Q: What does r2SCAN+D4 give for Ga3As2Sb (Cm)?
A: The theoretical band gap Eg is 0.25 eV.

Task: estimate the WC result for lanthanum niobate (Cmmm, no. 65).
Answer: theoretical band gap Eg 1.97 eV
When LaNbO4 (C2/c) is measured, the optical gap is 4.35 eV (from a fit that allows for excitons, at an unstated temperature, by diffuse reflectance, on a powder).

Task: estimate the HSE06@PBE result for 10H-zinc(II) sulfide.
Answer: theoretical band gap Eg 3.18 eV
Measurements on ZnS (sphalerite, F-43m) find a band gap of 3.7 eV (0 K).

Q: What does DFT-PBEsol give for ordered InP0.5As0.5 (P-4m2, no. 115) (at 1 GPa)?
A: The theoretical band gap Eg is 0.17 eV.